Be4Mo2CN4 [R3m]
functional: HSE
theoretical band gap E_g: 1.4 eV

TiGe2N4 [Pnma]
functional: r²SCAN+rVV10
net spin moment: 0.0 μ_B/atom

CuFeO2 (cuprous ferrite) [I-4m2]
functional: HSE
formation energy: -1.2 eV per atom
observed: CuFeO2 (hexagonal): formation enthalpy -513 kJ/mol (298 K)

PtTe [R-3m]
functional: r²SCAN
formation energy: -0.4 eV per atom

MgB2C2 [Pnnm]
functional: derived from r²SCAN and from AFQMC on cohesion (with the RPA's size correction)
AFQMC cohesive energy per unit volume: 0.644 eV/Å³

MgCd3S4 [I-42m], light: 450, lifetime: 1, gap: HSE06, bands: semilocal
functional: HSE06, with r²SCAN's spin-orbit correction
theoretical cell absorber E_g: 2.65 eV

Cd3SnP2S2 [I-42d]
functional: r²SCAN+rVV10
net spin moment: 0.0 μ_B/atom

Y4InN5 [P2/m]
functional: r²SCAN
cell volume per atom: 15 Å^3/atom

Cs2MgFe(CN)6 [Fm-3m]
functional: r²SCAN
net spin moment: 0.0 μ_B/atom

La2PdAs2 [P6_3/mmc]
functional: r²SCAN
net spin moment: 0.0 μ_B/atom

Co6Ir [C2/m]
functional: r²SCAN
formation energy: 0.0 eV per atom

Sb2B4O8(C2O4) [P2_1/c]
functional: r²SCAN+rVV10
formation energy: -1.9 eV per atom

CrRuO4 [C2/m]
functional: r²SCAN+U
cell volume per atom: 10 Å^3/atom

Mo2O3 (molybdenum sesquioxide) [Pbcn], (211) face
functional: r²SCAN
surface energy: 1.7 J m⁻²

LuAl3O6 [Pna2_1]
functional: r²SCAN
cell volume per atom: 10 Å^3/atom

K3Rh2 [P3]
functional: r²SCAN
formation energy: 0.0 eV per atom

BiInWSe5 [P-1]
functional: r²SCAN+rVV10
cell volume per atom: 25 Å^3/atom

Co3In3P4 [P21/m]
functional: r²SCAN+rVV10
ρ: 6.55 g/cm3
formation energy with respect to competing phases: 76 meV atom⁻¹
E_coh per atom: 4.02 eV per atom
DOS at the Fermi level: 0.33 per eV per atom

CsTl2Fe3O6 [P321]
functional: r²SCAN+rVV10
shear modulus: 25 GPa
elastic modulus (E): 67 GPa

Y2GeO [I-42d]
functional: the relaxation of a second structure type (r²SCAN)
DFT band gap change on transformation to the α-NaFeO2-type structure: -0.46 eV
volume difference of the α-NaFeO2-type polymorph relative to the original structure: -9.4 %

Ni3AlO6 [R3]
functional: r²SCAN
remark: the magnetic order is undecided
net spin moment: 0.3 μ_B/atom

Sr2Cu2O3 [Fdd2]
functional: r²SCAN
net spin moment: 0.0 μ_B/atom

C14 Laves phase TiFe2 [P6_3/mmc]
functional: r²SCAN
cell volume per atom: 13 Å^3/atom
observed: volume 12.89 Å³/atom (diffraction)

Mg3Co2Zn [Fd-3m], double counting: fixed, bands: pbesol, kelvin: 600
functional: PBEsol+DMFT at 600 K with a fixed double counting, paramagnetic
charge gap of the paramagnetic DMFT solution: 0.0 eV
DMFT quasiparticle mass enhancement m*/m_b: 1.61
Sommerfeld coefficient γ per formula unit from DMFT: 18.7 mJ/(mol K²)
largest long-time local moment (z component, paramagnetic DMFT): 0.39 μB
max. local √⟨m_z²⟩ (DMFT): 1.39 μB